First-principles data

According to HSE06, AuCuGa2O4 [P-6m2] has a lattice constant a of 2.998 Å, a lattice constant c of 11.84 Å, a density of 8.361 g/cm³, a mean distance to the nearest neighbour of 1.951 Å, a shortest distance from O to its first shell of neighbours of 1.853 Å and a longest distance from O to its first shell of neighbours of 2.080 Å.

At the r2SCAN level, LaHfNbO₆ [P3̄1c] (+1% biaxial strain in the (0001) plane) shows a lattice constant a of 5.447 Å, a lattice constant c of 10.10 Å, a density of 6.478 g/cm³, a mean distance to the nearest neighbour of 2.061 Å, a shortest distance from Hf to its first shell of neighbours of 2.085 Å and a longest distance from Hf to its first shell of neighbours of 2.085 Å.

According to PBEsol, Ga₂Al₃As₅ [Cm] has a lattice constant a of 13.29 Å, a lattice constant b of 4.011 Å, a lattice constant c of 9.818 Å, a density of 4.338 g/cm³, a mean distance to the nearest neighbour of 2.453 Å and a β of the conventional cell of 119.5 °.

At the HSE06 level, InAl₂NAs₂ [Imm2] shows a lattice constant a of 3.871 Å, a lattice constant b of 11.35 Å, a lattice constant c of 5.362 Å, a density of 4.689 g/cm³, a mean distance to the nearest neighbour of 2.127 Å and a shortest distance from N to its first shell of neighbours of 1.869 Å.

According to PBEsol, Ti₆Nb₄CoPd [I4/mmm] (+1.5% biaxial strain in the (110) plane) has a lattice constant a of 4.409 Å, a lattice constant c of 19.72 Å, a density of 7.144 g/cm³, a mean distance to the nearest neighbour of 2.727 Å, a shortest distance from Pd to its first shell of neighbours of 2.673 Å and a longest distance from Pd to its first shell of neighbours of 2.673 Å.

According to r2SCAN, BaMgCu [P4/nmm] has a lattice constant a of 4.399 Å, a lattice constant c of 9.407 Å, a density of 4.108 g/cm³, a mean distance to the nearest neighbour of 2.959 Å and a mean distance from Cu to its 4 nearest neighbours of 2.736 Å.

At the HSE06 level, MgZn₃S₂Te₂ [C2] shows a lattice constant a of 12.97 Å, a lattice constant b of 5.847 Å, a lattice constant c of 5.869 Å, a density of 4.488 g/cm³, a mean distance to the nearest neighbour of 2.455 Å and a β of the conventional cell of 116.2 °.

At the r2SCAN level, B₃N₂As [I4̄m2] shows a lattice constant a of 2.845 Å, a lattice constant c of 12.15 Å, a density of 4.571 g/cm³, a mean distance to the nearest neighbour of 1.706 Å, a shortest distance from B to its first shell of neighbours of 1.657 Å and a longest distance from B to its first shell of neighbours of 1.659 Å.

According to r2SCAN, InRuIrSn [Imm2] has a lattice constant a of 4.547 Å, a lattice constant b of 4.551 Å, a lattice constant c of 6.431 Å, a density of 13.15 g/cm³, a mean distance to the nearest neighbour of 2.784 Å and a mean distance from In to its 8 nearest neighbours of 2.785 Å.

At the r2SCAN level, ZnCdSn₂P₂As₂ [C2] (+1% uniaxial strain along [001]) shows a lattice constant a of 8.324 Å, a lattice constant b of 11.69 Å, a lattice constant c of 5.919 Å, a density of 5.117 g/cm³, a mean distance to the nearest neighbour of 2.478 Å and a shortest distance from Sn to its first shell of neighbours of 2.538 Å.

At the r2SCAN level, BeSnPAs [I2₁2₁2₁] shows a lattice constant a of 5.508 Å, a lattice constant b of 5.511 Å, a lattice constant c of 11.09 Å, a density of 4.609 g/cm³ and a mean distance to the nearest neighbour of 2.305 Å.

According to r²SCAN+D3(BJ), β-As2Te3 [R-3m] has a lattice constant a of 4.045 Å, a lattice constant c of 29.68 Å, a density of 6.309 g/cm³, a mean distance to the nearest neighbour of 2.854 Å, a shortest distance from As to its first shell of neighbours of 2.825 Å and a longest distance from As to its first shell of neighbours of 2.972 Å. When it is measured, a = 4.047, c = 29.492 Å (300 K, powder diffraction). When As2Te3 (monoclinic, C2/m) is measured, the density is 6.25 g/cm³.

According to r²SCAN+D3(BJ), Ti3Sn2S5Se5 [P3m1] (at 8 GPa) has a lattice constant a of 3.493 Å, a lattice constant c of 27.24 Å, a density of 5.401 g/cm³, a mean distance to the nearest neighbour of 2.491 Å, a shortest distance from Sn to its first shell of neighbours of 2.506 Å and a longest distance from Sn to its first shell of neighbours of 2.608 Å.

At the HSE06 level, Mg5ZnS2Te4 [P3m1] shows a lattice constant a of 4.335 Å, a lattice constant c of 21.43 Å, a density of 3.627 g/cm³, a mean distance to the nearest neighbour of 2.589 Å, a shortest distance from S to its first shell of neighbours of 2.348 Å and a longest distance from S to its first shell of neighbours of 2.582 Å.

At the r2SCAN level, wurtzite ZnTe [P6₃mc] (+1.2% biaxial strain in the (0001) plane) shows a lattice constant a of 4.365 Å, a lattice constant c of 7.054 Å, a density of 5.507 g/cm³, a mean distance to the nearest neighbour of 2.656 Å, a shortest distance from Zn to its first shell of neighbours of 2.656 Å and a longest distance from Zn to its first shell of neighbours of 2.666 Å. When unstrained ZnTe (cubic, F-43m) is measured, the density is 5.67 g/cm³ (single crystal). When unstrained ZnTe (wurtzite, P63mc) is measured, a = 4.31, c = 7.09 Å (298 K).

According to r2SCAN, Si7Ge9 [P3m1] (+1.6% uniaxial strain along [0001]) has a lattice constant a of 3.911 Å, a lattice constant c of 26.30 Å, a density of 4.053 g/cm³, a mean distance to the nearest neighbour of 2.408 Å, a shortest distance from Si to its first shell of neighbours of 2.389 Å and a longest distance from Si to its first shell of neighbours of 2.442 Å.

According to r²SCAN+D3(BJ), In₃GaSe₂S₂ [R3m] (+1% biaxial strain in the (0001) plane) has a lattice constant a of 3.914 Å, a lattice constant c of 48.85 Å, a density of 4.890 g/cm³, a mean distance to the nearest neighbour of 2.547 Å, a shortest distance from S to its first shell of neighbours of 2.532 Å and a longest distance from S to its first shell of neighbours of 2.535 Å.

According to r2SCAN, BaMgZnGa2 [I-4m2] has a lattice constant a of 4.579 Å, a lattice constant c of 11.31 Å, a density of 5.131 g/cm³, a mean distance to the nearest neighbour of 2.847 Å, a shortest distance from Ga to its first shell of neighbours of 2.624 Å and a longest distance from Ga to its first shell of neighbours of 2.746 Å.

According to HSE06, In2O3 [Pbcn] (+1.5% biaxial strain in the (010) plane) has a lattice constant a of 8.088 Å, a lattice constant b of 5.431 Å, a lattice constant c of 5.681 Å, a density of 7.390 g/cm³, a mean distance to the nearest neighbour of 2.140 Å and a shortest distance from O to its first shell of neighbours of 2.139 Å. In experiments on In2O3 (Pbcn), a = 7.929, b = 5.482, c = 5.59 Å (powder, on the paper's own axes). In experiments on unstrained In2O3 (D5_3, Ia-3), the density is 7.179 g/cm³.

According to HSE06, Cd₂HgMgS₄ [Pmm2] has a lattice constant a of 4.135 Å, a lattice constant b of 8.241 Å, a lattice constant c of 5.835 Å, a density of 4.826 g/cm³ and a mean distance to the nearest neighbour of 2.502 Å.

At the HSE06 level, MgGa₂GeN₄ [I4̄2m] shows a lattice constant a of 4.572 Å, a lattice constant c of 8.809 Å, a density of 5.274 g/cm³, a mean distance to the nearest neighbour of 1.910 Å, a shortest distance from Mg to its first shell of neighbours of 2.060 Å and a longest distance from Mg to its first shell of neighbours of 2.060 Å.

According to r2SCAN, AgIn₂PSe₂ [I4̄m2] has a lattice constant a of 4.203 Å, a lattice constant c of 18.54 Å, a density of 5.339 g/cm³ and a mean distance to the nearest neighbour of 2.594 Å.

According to r2SCAN, Ta₃N₅ [Cmcm] has a lattice constant a of 3.872 Å, a lattice constant b of 10.26 Å, a lattice constant c of 10.30 Å, a density of 9.950 g/cm³, a mean distance to the nearest neighbour of 1.994 Å and a shortest distance from N to its first shell of neighbours of 1.947 Å. Experimentally, it has a = 3.893, b = 10.264, c = 10.264 Å (diffraction, on the paper's own axes) and a density of 9.85 g/cm³.

According to PBEsol, LaSc₄ [I4/mmm] has a lattice constant a of 3.305 Å, a lattice constant c of 23.50 Å, a density of 4.125 g/cm³, a mean distance to the nearest neighbour of 3.233 Å, a shortest distance from Sc to its first shell of neighbours of 3.213 Å and a longest distance from Sc to its first shell of neighbours of 3.466 Å.

At the r2SCAN level, Hf₂CN₄ [P3̄m1] shows a lattice constant a of 3.515 Å, a lattice constant c of 8.040 Å, a density of 8.205 g/cm³ and a mean distance to the nearest neighbour of 1.716 Å.

At the r2SCAN level, Cs2TaOCl5 [I4mm] shows a lattice constant a of 7.105 Å, a lattice constant c of 10.85 Å, a density of 3.880 g/cm³, a mean distance to the nearest neighbour of 2.544 Å and a mean distance from Cl to its nearest neighbour of 2.458 Å.

According to r2SCAN, BeZnSe₂ [R3m] (+2% uniaxial strain along [0001]) has a lattice constant a of 3.816 Å, a lattice constant c of 19.22 Å, a density of 4.776 g/cm³, a mean distance to the nearest neighbour of 2.306 Å, a shortest distance from Zn to its first shell of neighbours of 2.410 Å and a longest distance from Zn to its first shell of neighbours of 2.465 Å.

According to r2SCAN, Ta₅Mo₃ [Im3̄m] has a lattice constant a of 6.478 Å, a density of 14.57 g/cm³ and a mean distance to the nearest neighbour of 2.805 Å.

At the r2SCAN level, In2AlGaAs2Sb2 [Pm] (+3% biaxial strain in the (001) plane) shows a lattice constant a of 6.298 Å, a lattice constant b of 4.452 Å, a lattice constant c of 8.533 Å, a density of 4.996 g/cm³, a mean distance to the nearest neighbour of 2.607 Å and a shortest distance from In to its first shell of neighbours of 2.698 Å.

At the r2SCAN level, Li₂NaTaS₄ [P4̄2m] (+4.5% biaxial strain in the (001) plane) shows a lattice constant a of 6.358 Å, a lattice constant c of 6.833 Å, a density of 2.080 g/cm³, a mean distance to the nearest neighbour of 2.431 Å, a shortest distance from Li to its first shell of neighbours of 2.602 Å and a longest distance from Li to its first shell of neighbours of 2.602 Å.

At the PBEsol level, Heusler ZrCu₂In (at 2 GPa) shows a lattice constant a of 6.315 Å, a density of 8.785 g/cm³, a mean distance to the nearest neighbour of 2.735 Å, a shortest distance from Zr to its first shell of neighbours of 2.735 Å, a longest distance from Zr to its first shell of neighbours of 2.735 Å and a change in volume of -1.450 %. Experiment gives ZrCu2In (Fm-3m) at ambient pressure a = 6.37 Å (diffraction).

At the r2SCAN level, ZrS [P4/nmm] (-1.6% biaxial strain in the (110) plane) shows a lattice constant a of 3.581 Å, a lattice constant c of 5.466 Å, a density of 5.843 g/cm³, a mean distance to the nearest neighbour of 2.579 Å, a shortest distance from Zr to its first shell of neighbours of 2.579 Å and a longest distance from Zr to its first shell of neighbours of 2.800 Å. When unstrained ZrS (tetragonal, P4/nmm) is measured, a = 3.55, c = 6.31 Å.